DFT results

DFT-PBE predicts that Sn2CuAu (P-3m1) has a volume of 21 Å³ per atom.
MACE-MPA-0+D3(BJ) (machine-learned potential) gives wurtzite magnesia a volume of 12 Å³ per atom. Experiment gives MgO (Fm-3m) a volume of 9.33 Å³/atom (298 K, diffraction).
PET-OMat-S+D3(BJ) (machine-learned potential) gives wurtzite aluminum arsenide (P63mc) a volume of 23 Å³ per atom. When AlAs (F-43m) is measured, the volume is 22.67 Å³/atom (diffraction).
SevenNet-l3i5 (machine-learned potential) predicts that FeSbAs (Pmn21) has a volume of 18 Å³ per atom.
DFT-PBE predicts that SnInO3Br (Pmmm) has a volume of 17 Å³ per atom.
DFT (LDA) predicts that TiTaNbMo3 (Cmm2) has a volume of 16 Å³ per atom.
MACE-MPA-0 (machine-learned potential) predicts that ordered Hf0.5Zr0.5GeO4 (Cm) has a volume of 13 Å³ per atom.
PET-OMat-S (machine-learned potential) gives MoV3O8 (Immm) (remark: doubtful: it relaxed to a cell whose proportions differ from the given one's by over 8%) a volume of 11 Å³ per atom.
DFT-PBEsol predicts that CuAlTe2 (I-42d) has a volume of 27 Å³ per atom.
PET-OMAD-S+D3(BJ) (machine-learned potential) gives ordered W0.5Mo0.5SSe (Pm) a volume of 18 Å³ per atom.
SevenNet-0 (machine-learned potential) gives CaGe2 (P63mc) a volume of 24 Å³ per atom.
rev-vdW-DF2 gives GeSb2Se2Te2 (R3m) a volume of 28 Å³ per atom.
MACE-MPA-0 (machine-learned potential) predicts that Mo3NbTaZrC6 (Pm) has a volume of 11 Å³ per atom.
DFT-PBEsol gives NbTaTiC3 (I4mm) a volume of 11 Å³ per atom.
MACE-MPA-0 (machine-learned potential) gives SnNiTi2 (Ama2) a volume of 16 Å³ per atom.
DFT-PBE gives Ta2O5 (tantala) (Cmmm) a volume of 14 Å³ per atom. Measurements on Ta2O5 (Pmmm) find a volume of 12.73 Å³/atom (diffraction).
SevenNet-0 (machine-learned potential) predicts that Sn6Ge8Si5C (Pm) has a volume of 25 Å³ per atom.
GFN1-xTB (tight binding) predicts that Ga2PAs (P3m1) has a volume of 23 Å³ per atom.
DFT-PBEsol predicts that PdTeSe (P213) has a volume of 21 Å³ per atom.
SevenNet-0 (machine-learned potential) gives MgCd4HgSe6 (Cm) a volume of 30 Å³ per atom.
DFT-PBE gives InScCdSe4 (P222) a volume of 30 Å³ per atom.
PBE+D3 predicts that tetragonal LaOBiS2 has a volume of 23 Å³ per atom.
DFT (LDA) gives TaTiGe2Si2 (F222) a volume of 15 Å³ per atom.
DFT-PBE predicts that MgB2 (Cmmm) has a volume of 10 Å³ per atom. Measurements on MgB2 (P6/mmm) find a volume of 9.68 Å³/atom (diffraction).